- Ti2FeNi (space group Fm-3m, no. 225): r2SCAN V/N 13.3 Å³/atom
- BaAgAs (space group P6_3/mmc, no. 194): r2SCAN+rVV10 V/N 27.3 Å³/atom [measured: volume 27.32 Å³/atom (diffraction)]
- Ru3O8 (space group P2_1/c, no. 14): r2SCAN V/N 10.7 Å³/atom
- CrRuSbO7 (space group C222_1, no. 20): r2SCAN+U+rVV10 V/N 10.7 Å³/atom
- ErHfZnSi2 (space group Cmcm): r2SCAN V/N 18.0 Å³/atom
- Ta3CoB4 (space group I4_1/amd, no. 141): r2SCAN V/N 10.3 Å³/atom
- MoC (space group I4_1md, no. 109): r2SCAN V/N 10.3 Å³/atom
- Li9Ca2AlNF13 (space group I4/mmm): r2SCAN V/N 9.3 Å³/atom